Calculated properties

Q: What does r²SCAN+rVV10 give for the (114) surface of AgIn3P2Te2 [P-4m2] (ending in In over PTe)?
A: The surface energy is 0.57 J/m².

Q: What does DFT (r2SCAN) give for the (100) surface of Rh3Te2 [Cmcm] (ending in Rh3Te2 over Rh3Te2)?
A: The outer atoms move out from slab middle (Rh) is -0.24 Å.

In experiments on MgTe (P63mc), the formation enthalpy is -208 kJ/mol (powder, tabulated experimental enthalpy).
Q: What does r²SCAN+rVV10 give for wurtzite magnesium telluride?
A: The energy of formation is -1.03 eV per atom.

Q: What does r²SCAN+rVV10 give for the (010) surface plane of K2PdSe2 [Immm] (Se-terminated, with K2Pd beneath)?
A: The filled surface states above valence top is 0.80 eV and the tensile surface stress averaged over directions is -0.3 N/m.

Task: estimate the DFT (r2SCAN) result for barium monoferrite (BaFe2S4) [I4/m].
Answer: calculated band gap 1.25 eV

Q: What does hybrid DFT (HSE06) give for nitrogen-site phosphorus adjacent to gallium-site silicon (P_{N}–Si_{Ga}) in gallium nitride (GaN)?
A: The binding energy (positive if they attract) (P_N(0) + Si_Ga(+1) → P_N–Si_Ga(+1)) is -0.04 eV.

Task: estimate the r²SCAN with HSE06 band edges result for a hafnium interstitial (Hf_{i}) in Hf2N2O [P1] (growth conditions giving the lowest defect formation energy) (remark: further charges may be stable).
Answer: formation energy with Fermi level at valence band top (charge -2) 13.60 eV

Task: estimate the hybrid DFT (HSE06) result for a substitutionally disordered alloy of Al3.467Sb0.533C3 [R-3m] (remark: The cell didn't keep the structure that is given, since its atoms moved up to 1.2 Å from their sites, so its values are those of a distorted form).
Answer: calculated band gap with spin-orbit coupling 1.05 eV

Task: estimate the hybrid DFT (HSE06) result for zinc-site silver adjacent to zinc-site aluminum (Ag_{Zn}–Al_{Zn}) in zinc oxide (ZnO).
Answer: binding energy (positive if they attract) (Ag_Zn(0) + Al_Zn(+1) → Ag_Zn–Al_Zn(+1)) 0.19 eV and binding energy (positive if they attract) (Ag_Zn(-1) + Al_Zn(+1) → Ag_Zn–Al_Zn(0)) 0.61 eV

Q: What does DFT (r2SCAN) give for the (01-11) surface of Dy2O3 [P-3m1] (ending in O over Dy) (remark: 4f levels left out)?
A: The empty surface states below conduction bottom is 0.38 eV and the tensile surface stress averaged over directions is 2.4 N/m.

Task: estimate the r²SCAN with HSE06 band edges result for indium(III) sulfide (In2S3) [I41/amd] (remark: only lower bounds).
Answer: p type limit above valence band 1.07 eV and n type limit below conduction band -0.45 eV

Q: What does hybrid DFT (HSE06) give for the (001) surface plane of GeKNdS4 [P21] (K-terminated, with S beneath, from the bulk band edges) (remark: 4f levels left out)?
A: The ionization potential is 4.87 eV.

Task: estimate the r²SCAN+rVV10 result for the (001) surface plane of CdSeTeZn [Cc] (terminated by Zn (out of CdZn), with TeSe beneath, from the bulk band edges).
Answer: ionization potential 5.46 eV

Q: What does DFT (r2SCAN) give for the (100) surface plane of AuLuNi4 [F-43m] (terminated by half a plane of Au, with 2 Ni beneath)?
A: The moment within spheres of topmost atoms (Ni) is 0.54 μB.

Q: What does hybrid DFT (HSE06) give for silicon-site magnesium adjacent to oxygen in an interstitial position (Mg_{Si}–O_{i}) in β-silicon nitride [P63/m] (remark: Mg_Si–O_i can rearrange into a lower defect; the host may rearrange around O_i(-2))?
A: The binding energy (positive if they attract) (Fermi level at mid-gap) is -0.14 eV.

Q: What does r²SCAN with HSE06 band edges give for interstitial N in Ca2ZnN2 [I4/mmm]?
A: The transition level above valence band (+1/0) is 0.42 eV, the transition level below conduction band (+1/0) is 1.23 eV, the transition level above valence band (0/-1) is 1.04 eV and the transition level below conduction band (0/-1) is 0.61 eV.

Task: estimate the r²SCAN with HSE06 band edges result for a missing titanium atom (v_{Ti}) in layered perovskite Ca3O7Ti2 (growth conditions giving the lowest defect formation energy) (remark: further charges may be stable).
Answer: formation energy with Fermi level at valence band top (charge -2) 8.99 eV, formation energy with Fermi level at valence band top (charge -3) 10.38 eV and formation energy with Fermi level at valence band top (charge -4) 11.81 eV

Task: estimate the DFT (r2SCAN) result for the (110) surface plane of AlCu7 [Fm-3m] (terminated by half a plane of Cu, with Cu3Al beneath).
Answer: work function 4.46 eV

Task: estimate the hybrid DFT (HSE06) result for the (101) surface plane of Cu2GaInSe4 [I-4] (Cu-terminated, with Se and Cu beneath, from the bulk band edges).
Answer: electron affinity 4.55 eV

Task: estimate the r²SCAN+U result for the (010) surface plane of CaMn2O4 marokite (terminated by 2 O, with 2 Mn beneath).
Answer: filled surface states above valence top 0.60 eV, empty surface states below conduction bottom 0.39 eV and tensile surface stress averaged over directions -0.2 N/m

Task: estimate the r²SCAN+rVV10 result for the (310) surface of CuSe2O5 [C2/c] (ending in Se (out of SeO2) over 3 O, 2 O (out of SeO2) and Cu2Se2).
Answer: tensile surface stress averaged over directions 0.1 N/m

Q: What does DFT (r2SCAN) give for the (011) surface plane of La2O2S3Sn [Pnma] (La-terminated, with S beneath)?
A: The tensile surface stress averaged over directions is -0.1 N/m.

Task: estimate the r²SCAN with HSE06 band edges result for titanium-site gallium (Ga_{Ti}) in α-PbO2-type titanium dioxide (growth conditions giving the lowest defect formation energy).
Answer: formation energy with Fermi level at valence band top (charge +1) 1.76 eV, formation energy with Fermi level at valence band top (charge 0) 1.94 eV and formation energy with Fermi level at valence band top (charge -1) 2.54 eV

Task: estimate the DFT (r2SCAN) result for oxygen-site fluorine adjacent to magnesium-site titanium (F_{O}–Ti_{Mg}) in magnesium oxide (MgO) (remark: at or just beyond a band edge in HSE06).
Answer: transition level above valence band (0/-1) 6.11 eV

Q: What does DFT (r2SCAN) give for the (011) surface plane of Sn2Ta [Fddd] (Sn-terminated, with Ta beneath)?
A: The tensile surface stress averaged over directions is 1.4 N/m.

Task: estimate the hybrid DFT (HSE06) result for the (101) surface plane of CaF8SrZn2 [I-4] (F-terminated, with Zn, F, F and SrF beneath, from the bulk band edges).
Answer: ionization potential 9.90 eV

Task: estimate the DFT (r2SCAN) result for the (001) surface plane of BiO7Y3 [P-1] (terminated by half a plane of Bi, with O beneath, from the bulk band edges).
Answer: ionization potential 5.70 eV

Task: estimate the DFT (r2SCAN) result for the (01-12) surface plane of Cd2HgO3 [R-3m] (Cd-terminated, with O beneath).
Answer: surface energy 1.10 J/m²

Task: estimate the r²SCAN with HSE06 band edges result for a missing calcium atom (v_{Ca}) in As2CaO6 [P-31m] (growth conditions giving the lowest defect formation energy).
Answer: formation energy with Fermi level at valence band top (charge +2) 0.32 eV and formation energy with Fermi level at valence band top (charge -2) 7.81 eV

Q: What does DFT (r2SCAN) give for the (101) surface plane of AgCu3Sc4 [P4/mmm] (Sc-terminated, with Sc beneath)?
A: The work function is 3.42 eV.

Q: What does r²SCAN+rVV10 with HSE06 band edges give for a missing sulfur atom (v_{S}) in hafnium trisulfide (HfS3) [Cmcm] (at (0.2, 0.91, 0.25), Wyckoff 8g, synthesis conditions most conducive to this defect)?
A: The formation energy with Fermi level in mid gap is 0.32 eV.

Task: estimate the r²SCAN+rVV10 result for Bi2CZr2 [R-3m].
Answer: states at Fermi level with spin-orbit coupling 0.30 per eV per atom